DFT results

LiNbO3-type ZnGeO3 [R3c], +1% biaxial strain in the (0001) plane | PBE+D3 | V/N: 10 Å^3/atom
Fe1 Te6 Zn5 [P3m1, trigonal] | DFT (PBE) | V/N: 29 Å^3/atom
Pt2 Se1 Te5 Ti1 [P3m1, trigonal] | PBE+D3(BJ) | V/N: 24 Å^3/atom
HfTiNbN3 [P-3m1] | PET-OMAD-S (machine-learned potential) | V/N: 10 Å^3/atom
Cd1 Mg1 S3 Zn1 [P3m1, trigonal] | DFT (PBE) | V/N: 23 Å^3/atom
IrCoGe [P63/mmc], at 3 GPa | PET-MAD-S 1.6 (machine-learned potential) | V/N: 13 Å^3/atom
ordered InP$_{0.5}$As$_{0.5}$ [P3m1, trigonal], ε$_{biax}$ = +2% in the (0001) plane | DFT-LDA | V/N: 27 Å^3/atom
Nb1 Ni4 Sn1 [F$\bar{4}$3m, cubic] | PET-OMat-S (machine-learned potential) | V/N: 13 Å^3/atom
MgCd2SnO4 [Amm2], -1% uniaxial strain along [010] | PBE+D3(BJ) | V/N: 15 Å^3/atom
ordered W$_{0.5}$Mo$_{0.5}$S$_{1.5}$Se$_{0.5}$ [P3m1, trigonal], uniaxial strain ∥ [1$\bar{1}$00]: +3% | GFN1-xTB (tight binding) | V/N: 18 Å^3/atom
Pt1 S4 Zr1 [C2/m, monoclinic], ε$_{biax}$ = -0.75% in the (100) plane | PET-OMat-S+D3(BJ) (machine-learned potential) | V/N: 20 Å^3/atom
O8 Si2 Ta1 Y1 [I$\bar{4}$m2, tetragonal] | r2SCAN+D3(BJ)-ATM | V/N: 11 Å^3/atom
ordered Si$_{0.5}$Ge$_{2.5}$N$_{4}$ [Pm, monoclinic] | DFT-LDA | V/N: 12 Å^3/atom
Cu3Au-type PaIr$_{3}$ | optB86b-vdW | V/N: 17 Å^3/atom; vs experimental value: volume 16.57 Å³/atom (diffraction)
Zn4Te3Se [P-43m] | Stillinger-Weber (force field) | V/N: 27 Å^3/atom
HfZrO4 [P21/c], +3% biaxial strain in the (001) plane | DFT (PBEsol) | V/N: 13 Å^3/atom